orthorhombic Pb3O4 (Pbam), B on the O site (B_O) (4-fold site), 1 out of 16 | r2SCAN | calculated ε(lowest unoccupied) − ε(highest occupied): 0.176 eV
triclinic CuNb2O6 (P-1) | PBEsol+SOC (remark: not the ground state) | magnetic moment: 0.11 Bohr magnetons per atom
monoclinic SnGeSSe3 (C2/m), neutral Se-site vacancy (V_Se) (site 3 of 3), 24-atom simulation cell | r²SCAN+D3(BJ) | average displacement of first-nearest-neighbor atoms away from the defect site: 0.110 Å | maximum host-atom displacement: 0.365 Å
rhombohedral LaGaO3 (R-3c), Ta on the La site (Ta_La), 1 out of 8 | r²SCAN+rVV10 (remark: doubtful: the result may have an error that comes from the set-up or the analysis) | largest local spin magnetic moment μ_spin: 0.975 Bohr magnetons
Cs2NaYCl6 (Fm-3m) | LDA | E_f: -2.36 eV per atom [experiment: formation enthalpy -2400 kJ/mol (ideal cryolite (elpasolite), cubic, single crystal, 298 K, solution calorimetry with thermochemical cycle)]
monoclinic CaThI6 (C2/m) | rVV10 | CBM effective mass: 0.89 m_e
hexagonal MgZr4InC2 (P-6m2), Zn on the In site (Zn_In), 1 out of 4 | LDA | D(E) averaged from about 0.4 eV below to about 0.4 eV above E_F: 0.614 states/eV per atom
cubic InNiSb (F-43m), (110) facet, 8.7 Å thick | HSE06 | workfunction: 4.43 eV
trigonal MgCd2Zn3Se6 (P3m1), neutral Se-site vacancy (V_Se) (site 2 of 6), vs. pure elements, 36 atoms/cell | MACE-MPA-0 (machine-learned potential) | ΔE_f: 2.45 eV
MgSO4 (F-43m) | r2SCAN | volume per atom: 19.6 Å^3/atom [experiment: MgSO4 (Pnma): volume 11.35 Å³/atom (diffraction)]
La2PdGe2 (C2/m), (010) surface, 4.4 Å film | r2SCAN | average nearest-neighbor distance: 2.638 Å | z_max − z_min of the slab's atomic positions: 3.147 Å | shortest interatomic distance: 2.417 Å
monoclinic SrYO (C2/m) | PBEsol | calculated energy gap: 0.00 eV
WTiMo2Se8 (Imm2) | r²SCAN+rVV10 | cell length a: 3.332 Å | unit cell dimension b: 25.92 Å | unit cell dimension c: 5.821 Å
orthorhombic TiAuZnGa (Pmmm), neutral Au-site vacancy (V_Au), 32-atom simulation cell | LDA | D(E) averaged from about 0.4 eV below to about 0.4 eV above E_F: 0.662 states/eV per atom
tetragonal WZnAl2 (I4/mmm), Ga on the Al site (Ga_Al), 1 out of 18 | PBEsol | substitutional energy: 0.22 eV
tetragonal Fr2PoCl4Br2 (I4/mmm) | MS1 | reciprocal of the direction-averaged inverse hole effective mass: 1.970 m_e
cubic Zr7Te (Fm-3m), Br on the Te site (Br_Te), 1 out of 4 | r²SCAN+SOC (remark: doubtful: it includes the strain energy of another functional's geometry) | substitutional energy: 2.07 eV
RhCu4Al5, slab cut parallel to the (110) plane, ≈9-Å-thick layer, film plane {310} in the underlying cubic frame, outermost Cu exchanged for Co | PBEsol | average nearest-neighbor distance: 2.479 Å | separation of the outermost nuclei along the surface normal: 8.253 Å | separation between a replacement atom and the closest atom in the rest of the thin film: 2.347 Å
Ru2CoAl3 (P4/mmm), (101) surface, 11.1 Å film | HISS (remark: doubtful: the cells may be in different spin or electronic states, so their differences needn't come from the stated change) | D(E) averaged from about 0.2 eV below to about 0.2 eV above E_F: 0.315 states/eV per atom
monoclinic La4GaSb (C2/c) | rev-vdW-DF2 (remark: doubtful: it includes the strain energy of another functional's geometry) | E_f: -0.62 eV per atom
LaFeSi3 (I4mm) | HISS | D(E) averaged from about 0.4 eV below to about 0.4 eV above E_F: 0.315 states/eV per atom
monoclinic CaMgCu4Si2Se6Te2 (Cm) | HSE06 | E_f: -0.68 eV per atom
monoclinic Mg3Ni8Sn (Cm), neutral Mg-site vacancy (V_Mg) (next to 4 Mg and 12 Ni), 36-atom simulation cell | HSE06 | D(E) averaged from about 0.4 eV below to about 0.4 eV above E_F: 0.587 states/eV per atom
Pb2SeTe (Pmn21), (100) surface, 6.8 Å film | HSE06 | specific surface energy: 0.38 J m-2